## NbRu2Ir (space group Fm-3m)
RPBE results
average DOS within approximately ±0.2 eV of the Fermi level: 2.121 states/eV per atom
average Fermi velocity: 2.239 10⁵ m/s

## Nb$_4$TaC$_5$ (space group C2/m)
rSCAN results
average DOS within approximately ±0.2 eV of the Fermi level: 0.333 states/eV per atom

## TiGeSi (space group F222), -1% biaxial strain in the (001) plane
MACE-MPA-0 (machine-learned potential) results
energy difference ΔE with respect to the unstrained lattice: 2.728 meV atom⁻¹
average in-plane normal stress (+ tensile, − compressive): -2.934 GPa

## Ru$_6$LaDyC$_4$ (space group P6/mmm), (11$\bar{2}$0) plane strained biaxially by +1.2%
r2SCAN results
average DOS within approximately ±0.4 eV of the Fermi level: 0.468 states/eV per atom
spin polarisation near the Fermi level: -19.02 %
largest local spin magnetic moment μ$_{spin}$: 4.862 μ_B

## GaAlSe3 (space group Imma)
PET-OMat-S (machine-learned potential) results
cell volume per atom: 22.3 Å³/atom

## cubic perovskite magnesium metatitanate
r2SCAN results
remark: doubtful: it includes the strain energy of another functional's geometry
formation energy: -2.77 eV atom⁻¹
lab value: MgTiO3 (R-3): formation enthalpy -3.26 eV/atom (298 K, Kubaschewski's thermochemical tables)

## W$_3$TaSe$_8$ (space group Pmm2)
GFN1-xTB (tight binding) results
remark: without LO-TO splitting
ω$_{max}$(Γ): 304 1/cm

## SnGeSiSe$_6$ (space group P2), (100) plane strained biaxially by +1.6%
HSE06@PBE results
computed minimum direct band gap: 1.041 eV